crystal, space group, system, theory, remark, result, measured
BiF3, Pnma, "(0 1 0)-oriented surface, 7.2 Å film", PBE+D3, -, ionization energy 8.5 eV, -
HfZr2N3, P-6m2, "W substituting for Hf, 25% W", optB88-vdW, -, density of states within about 0.4 eV of the Fermi energy 0.301 states/eV per atom, -
Cs2PdI6, I4/mmm, -, HSE06@PBE, -, calculated direct band gap 1.469 eV, -
InGaN2, Cm, -, GFN1-xTB (tight binding), -, volume per atom 15 A^3/atom, -
HgZnF4, -, "(100) film, about 10 Å thick ({110} on the underlying tetragonal axes)", HSE06@PBE, -, ionization energy 9.2 eV, -
WNi, P4/mmm, "neutral Ni vacancy, 32-atom cell", rev-vdW-DF2, -, density of states within about 0.4 eV of the Fermi energy 0.863 states/eV per atom, -
Na2CuO2, Immm, "(010) surface, 6.8 Å film", PBE, -, magnetization M 0.1 μB per atom, -
CdSb, Pbca, "(0 0 1)-oriented surface, 4.3 Å film", WC, -, ionization energy 4.4 eV, -
BiSbTe3, Immm, "(1 0 0)-oriented surface, 9.1 Å film", PBE, -, mean NN distance 2.911 Å; z_max − z_min of the slab's atomic positions 8.354 Å; min. internuclear distance 2.772 Å, -
alpha-GaGeTe, -, "nanosheet, 1 layer", HSE06, -, ionization energy 5.4 eV, -
CoNiSi4, R-3m, "Ga dopant on a Co site, 1 in 4", PBEsol, -, unit cell dimension a 3.828 Å; lattice parameter c 18.81 Å; average distance from the impurity site to the 8 nearest atoms 2.480 Å; volume change per atom 4.790 %, -
GaAs, P3m1, "Cd dopant on a Ga site, 1 in 18", PET-OMat-S (machine-learned potential), -, substitution energy 0.8 eV, -
YAgSi, P-62m, "(10-10)-oriented surface, 6.0 Å film", PBE, doubtful: it includes the strain energy of another functional's geometry, E_surf 1.5 J/m2, -
SnGeF4, P21, "sheet, 2 layers", rVV10, doubtful, electron effective mass 0.89 m0, -
ZrGeO4, Cmmm, "(0 1 0)-oriented surface, 10.0 Å film", PBEsol, -, calculated direct band gap 0.739 eV, -
TaC, -, "(11-20) surface slab, about 11 Å thick", PBEsol, -, workfunction 4.1 eV, -
GeSiN2O, Cc, "(010) surface, 11.3 Å film", PBEsol, -, CBM depth below vacuum 4.2 eV, -
NbS2, -, nanosheet, PBEsol, "doubtful: the average over energy may be far from the value at the Fermi level itself, and can even change the other way", density of states within about 0.4 eV of the Fermi energy 0.661 states/eV per atom, -
TaW3Se4Te4, P3m1, -, r2SCAN+rVV10, -, density of states within about 0.4 eV of the Fermi energy 0.207 states/eV per atom, -
2H beta-GaSe, -, -, LDA, -, calculated direct band gap 0.622 eV, "smallest direct gap = 1.97 eV (powder, diffuse reflectance)"
ZrO2, Pnma, "(0 1 0)-oriented surface, 6.0 Å film", r2SCAN, doubtful: it includes the strain energy of another functional's geometry, E_surf 0.6 J/m2, "ZrO2 (monoclinic, P21/c): mean surface energy = 2.9 J/m² (surface enthalpy, hydrated surface, averaged over facets, calorimetry on nanoparticles)"
TaWMo, Amm2, "(010) surface, 6.8 Å film", WC, doubtful, density of states within about 0.2 eV of the Fermi energy 0.999 states/eV per atom, -
AuSn2Sb2, Aea2, -, PBE+D3(BJ), doubtful, density of states within about 0.2 eV of the Fermi energy 0.490 states/eV per atom, -
chalcopyrite AgGaSe2, -, -, PBEsol, -, volume per atom 24 A^3/atom, volume = 24.26 Å³/atom (diffraction)